With PET-OMAD-S+D3(BJ) (machine-learned potential), we obtain for CdZnSSe [P63mc] (under biaxial strain of +1% in the (10-10) plane) a volume of 23 Å³ per atom. Calculations on KTlCdSnSe4 [I222] with PBEsol+D3 yield a volume of 27 Å³ per atom. With rev-vdW-DF2, we obtain for VRe3Te8 [R-3m] a volume of 24 Å³ per atom. With PET-MAD-S 1.6+D3(BJ) (machine-learned potential), we obtain for La3CuSiSe7 [P63] a volume of 25 Å³ per atom. With PET-OMAD-S (machine-learned potential), we obtain for Rb2TeCl4Br2 [I4/mmm] a volume of 31 Å³ per atom. Calculations on Sb2STe2 [P2/m] with HSE06+D3 yield a volume of 30 Å³ per atom. With PBEsol, we obtain for Sc2Ti2MoAl3 [I-4m2] a volume of 17 Å³ per atom. Calculations on MgCd2Hg2Se5 [I-4m2] (under biaxial strain of -0.8% in the (001) plane) with r2SCAN yield a volume of 29 Å³ per atom. Measurements on unstrained Si (Fd-3m) find a volume of 20.02 Å³/atom (diffraction). With GFN1-xTB (tight binding), we obtain for Si [C2/m] (+2.4% biaxial strain in the (010) plane) a volume of 24 Å³ per atom. Calculations on LuLiO2 [P63/mmc] with PBEsol yield a volume of 14 Å³ per atom. With r2SCAN, we obtain for Pb6SSe4Te [Cm] (at a pressure of 4.5 GPa) a volume of 28 Å³ per atom. In experiments on BaTiO3 (P4mm), the volume is 12.85 Å³/atom (diffraction). Calculations on tetragonal BaTiO3 [P4mm] with CHGNet 0.3.0 (machine-learned potential) yield a volume of 13 Å³ per atom. Experimentally, WC (P-6m2) has a volume of 10.38 Å³/atom (diffraction). Calculations on zinc-blende WC with r2SCAN yield a volume of 13 Å³ per atom. Calculations on CuGa2PS2 [I-4m2] with PBEsol yield a volume of 19 Å³ per atom. As measured, unstrained SiC (R3m) has a volume of 10.35 Å³/atom (diffraction). With r2SCAN, we obtain for 87R-SiC (uniaxial strain ε = +0.75% along [1-100]) a volume of 10 Å³ per atom. Calculations on Ag2LaSbTe3S [Pm] with r2SCAN+D3(BJ)+SOC yield a volume of 28 Å³ per atom.